Computed values

La3YO6 (Ia-3) was studied in HSE06 hybrid DFT, where its theoretical minimum vertical gap between the valence and conduction bands equals 4.77 eV and its theoretical E_gap with SO coupling equals 4.51 eV.
hexagonal BaAl2O4 (P6_3) was studied in HSE06 hybrid DFT, where its theoretical minimum vertical gap between the valence and conduction bands equals 5.85 eV. Measurements on it find an optical gap of 6.5 eV (roughly, at 10 K, by ultraviolet excitation spectroscopy, on a powder).
orthorhombic YAlO3 was studied in AFQMC on the volume (with the RPA's size correction), where its B_AFQMC equals 206.9 GPa, its equilibrium volume V_0 from auxiliary-field QMC equals 10.21 Å³ per atom and its relative AFQMC correction to the equilibrium volume equals 0.3 %. When YAlO3 (Pnma) is measured, the bulk modulus is 192 GPa (GdFeO3-type perovskite, isothermal, from high-pressure compression). When YAlO3 (P63/mmc) is measured, the volume is 12.34 Å³/atom (diffraction).
Within r2SCAN meta-GGA, BaP3 (C2/m) is found to have a G of 25 GPa and an elastic modulus (E) of 64 GPa.
Ba5Pt2O9 (P321) was studied in HSE06 hybrid DFT, where its theoretical E_g equals 3.75 eV.
Within r2SCAN meta-GGA, filled skutterudite SrFe4Sb12 is found to have a formation energy per atom of -0.10 eV atom⁻¹.
Co3PdTe8 (C2/m) was studied in r2SCAN+rVV10, where its formation energy per atom equals -0.21 eV atom⁻¹.
Ba2IrO5 (Pnma) was studied in r2SCAN+rVV10, where its incompressibility equals 98 GPa.
Within r2SCAN meta-GGA, Ti3Nb3Sn2 (R32) (remark: the magnetic order is undecided) is found to have a total magnetic moment per atom of 0.22 μB per atom.
Within HSE06, with r2SCAN's spin-orbit correction, chalcopyrite MgSiAs2 is found to have a theoretical energy gap of the cell's light-absorbing material of 1.74 eV. When it is measured, the optical gap is 1.83 eV (at an unstated temperature).
AgCuCdSiS4 (I-4) was studied in HSE06+D3, where its theoretical E_g equals 2.28 eV.
CrTi2O5 (P-1) (element: Ti) was studied in PBEsol+U+V (U and V by linear response), where its largest magnetic moment on any atom calculated with PBEsol+U+V equals 2.49 Bohr magnetons.
A (10-10)-oriented surface of Ti3SiC2 MAX phase was studied in r2SCAN meta-GGA, where its surface energy γ equals 2.07 J/m².
A (110)-oriented surface of MnCo (Pm-3m) was studied in r2SCAN meta-GGA, where its surface energy γ equals 2.44 J/m².
Li2Ni3F8 (P4_332) was studied in r2SCAN+U, where its V/N equals 11.2 Å³ per atom.
Within r2SCAN+U, In3VO6 (R3) is found to have a density of 6.76 g/cm^3 and a ΔE vs. competing phases of 44 meV atom⁻¹.